Simulation summary

| crystal | space group | expt. | theory | bulk modulus B [GPa] |
|---|---|---|---|---|
| CoCO3 | R-3c | bulk modulus 125 GPa (calcite structure, powder, 300 K, high-pressure energy-dispersive XRD) | B3LYP | 121 |
| NdB6 | Pm-3m | bulk modulus 205 GPa (200 K, from elastic constants) | revPBE | 169 |
| scheelite-type GdLiF4 | - | bulk modulus 76 GPa (Birch-Murnaghan fit) | PBE | 74 |
| cubic CdF2 | - | bulk modulus 106 GPa | LDA | 127 |